Computed values

Formula	Symmetry	System	Method	Result	expt.
W6RhPt	P4/mmm, no. 123	-	PBE	density of states within about 0.2 eV of the Fermi level 0.894 states/eV per atom	-
MoPb2	P6222, no. 180	-	r²SCAN	volume 22 Å³/atom	-
ordered Sn0.5Ge0.5O2	Cmmm, no. 65	ε = +4.5% along [100], all other strain components zero	LDA	calculated band gap 0.7 eV	-
YAlO3 (yttrium monoaluminate)	C2/m, no. 12	-	MACE-MPA-0+D3(BJ) (machine-learned potential)	formation energy -3.3 eV/atom	YAlO3 (perovskite, Pnma): formation enthalpy = -1813.4 kJ/mol (298 K)
HfO2	Pca21	at 7.5 GPa	PBEsol	volume 11 Å³/atom	HfO2 (P21/c) at ambient pressure: volume = 11.53 Å³/atom (diffraction)
La2PtAu	Amm2, no. 38	+2.4% shear deformation between [010] and [100]	AM05	density of states within about 0.2 eV of the Fermi level 0.807 states/eV per atom; energy relative to the unstrained cell 1.842 meV/atom; shear stress 0.986 GPa	-
WCo3	Pmmm, no. 47	(110)-layered antiferromagnetic order	PBEsol	density of states within about 0.4 eV of the Fermi level 1.324 states/eV per atom; largest spin moment on one atom 0.910 μB; energy relative to the ferromagnetic start 25.81 meV per Co atom	-
Ba2LaFe3O9	P-3m1, no. 164	-2% strain applied along the [11-20] axis	PET-OMat-S (machine-learned potential)	energy relative to the unstrained cell 3.394 meV/atom; uniaxial stress, positive in tension -4.362 GPa	-